According to PBE, rhombohedral ordered In<sub>0.5</sub>Ga<sub>0.5</sub>Sb<sub>0.5</sub>As<sub>0.5</sub> [R3m] (remark: doubtful: it includes the strain energy of another functional's geometry) has an E<sub>form</sub> of -0.13 eV atom⁻¹. According to WC, rhombohedral ordered Mg<sub>0.5</sub>Zn<sub>0.5</sub>SnO<sub>3</sub> [R3] (under biaxial strain of +3.6% in the (0001) plane) (remark: doubtful: it includes the strain energy of another functional's geometry) has a strain energy per atom of 32.99 meV/atom. According to WC, Pb2SSe [P4/mmm] (+3% uniaxial strain along [001]) (remark: without LO-TO splitting) has a highest phonon wavenumber at q = 0 (without LO–TO splitting) of 99 cm-1. According to PBE, hexagonal Na<sub>2</sub>KTe<sub>3</sub> [P-62m] has an average DOS within approximately ±0.4 eV of the Fermi level of 0.422 states/eV per atom. At the PBE+U level, hexagonal Na<sub>2</sub>MnGe<sub>3</sub>O<sub>9</sub> [P6<sub>3</sub>/m] shows a net spin moment of 0.00 μB/atom. According to LDA, an ultrathin sheet of ordered GeS<sub>0.5</sub>Se<sub>0.5</sub> (remark: doubtful) has a CBM effective mass of 0.29 m0. According to PBEsol, tetragonal Sr<sub>2</sub>TiFeO<sub>6</sub> [P4/mmm] has an a-axis length of 3.860 Å, a c lattice constant of 7.587 Å, a crystallographic density D<sub>x</sub> of 5.506 g cm⁻³ and an average nearest-neighbour interatomic distance of 2.052 Å. At the PBE+U level, EuCo10Si2 [P4/nmm] shows an a-axis length of 8.339 Å and a c lattice constant of 4.596 Å. According to PBE, Co4MgGe [P-6m2] (at 10 GPa) has a ΔV/V of -5.894 %. According to PBE0@PBE, rhombohedral InF<sub>3</sub> [R-3c] (external pressure of 4 GPa) has a computed VBM–CBM gap of 7.26 eV. In the lab, InF3 (R-3c) at ambient pressure shows a band gap of 8.2 eV. According to PBEsol, trigonal Ru<sub>3</sub>Pt<sub>2</sub> [P-3m1] (with the lattice vectors of Ru<sub>3</sub>Ni<sub>2</sub>) has an average DOS within approximately ±0.2 eV of the Fermi level of 1.122 states/eV per atom. According to PET-MAD-S 1.6 (machine-learned potential), Al2TaNbO8 [Cm] (+2.4% biaxial strain in the (001) plane) has a strain energy per atom of 15.51 meV/atom and an average of the two in-plane principal stresses (tension taken as positive) of 8.472 GPa. According to PET-MAD-S 1.6 (machine-learned potential), YScN2 [P3m1] (+2% biaxial strain in the (0001) plane) has a mean atomic volume of 13.4 A^3/atom. At the rSCAN level, orthorhombic ZrTi<sub>2</sub>VSi<sub>8</sub> [Pmm2] shows a mean atomic volume of 14.5 A^3/atom. At the r²SCAN level, trigonal CdHgZnTe<sub>3</sub> [P3m1] shows a CBM effective mass of 0.06 m0. At the PBE level, monoclinic Hf<sub>2</sub>Zr<sub>5</sub>N<sub>7</sub> [C2/m] (ordered, space group C2/m, 33% unlike pairs) shows a computed VBM–CBM gap of 0.00 eV. According to GFN1-xTB (tight binding), orthorhombic SnSi<sub>2</sub>Ge<sub>3</sub> [Imm2] (under biaxial strain of -1.2% in the (001) plane) has a mean atomic volume of 24.2 A^3/atom. According to BLYP, cubic SrMnO<sub>3</sub> (remark: not the ground state) has a mean atomic volume of 11.8 A^3/atom. Experimentally, SrMnO3 (P63/mmc) has a volume of 11.64 Å³/atom (diffraction). At the r²SCAN level, cubic CaSnO<sub>3</sub> [Pm-3m] (with the lattice vectors of SrSnO<sub>3</sub>) (remark: doubtful) shows a hole effective mass (harmonic mean over directions) of 1.066 m0. According to PBE, ScGaAl2N4 [P3m1] has a wavenumber of the lowest-lying optical phonon at the Brillouin zone centre (negative if imaginary) of 105.6 cm-1, a ⟨ε<sub>∞</sub>⟩ of 5.579, a n<sub>∞</sub> (orientational average) of 2.362 and a birefringence (n<sub>e</sub> − n<sub>o</sub>) of -0.002. According to PBEsol, orthorhombic OsPAs [Pmn2<sub>1</sub>] has an E<sub>form</sub> of -0.42 eV atom⁻¹. According to LDA, AuSbPBr [P3m1] has a computed VBM–CBM gap of 0.00 eV. According to AM05, M'-YTaO4 [P2/c] (+1% biaxial strain in the (100) plane) has a strain energy per atom of 2.042 meV/atom and an average of the two in-plane principal stresses (tension taken as positive) of 2.626 GPa. At the GFN1-xTB (tight binding) level, InP [P-6m2] shows a mean atomic volume of 20.7 A^3/atom. Experiment gives InP (F-43m) a volume of 25.27 Å³/atom (diffraction).